Au; LAK; C33 108 GPa; C44 16.2 GPa; C66 16.2 GPa [measured: C44 42 GPa (fcc, 298 K)]
Co3Sn2S2 (R-3m); vdW-DF3-opt2; cell volume per atom 15.4 A^3/atom [measured: volume 15.54 Å³/atom (diffraction)]
Na2SiO3 (Cmc21); HSE06 hybrid DFT; cell volume per atom 12.9 A^3/atom [measured: volume 12.58 Å³/atom (diffraction)]
Yb2Ti2O7 (Fd-3m); DFT (PBE); cell volume per atom 11.8 A^3/atom [measured: volume 11.68 Å³/atom (diffraction)]
cubic BAs (F-43m), on the r2SCAN structure; LC-ωPBE; calculated direct gap Eg^dir 8.64 eV [measured: smallest direct gap 4.12 eV (298 K, ellipsometry)]
CeIn3 (Pm-3m); r2SCAN+D4; cell parameter a 4.678 Å [measured: a = 4.689 Å (Cu3Au type)]
CsBiGeS4 (P2_1/c); B3LYP; calculated energy band gap 3.57 eV [measured: CsBiGeS4 (monoclinic): band gap 2.28 eV]
rocksalt SrTe; revPBE; cell volume per atom 39.1 A^3/atom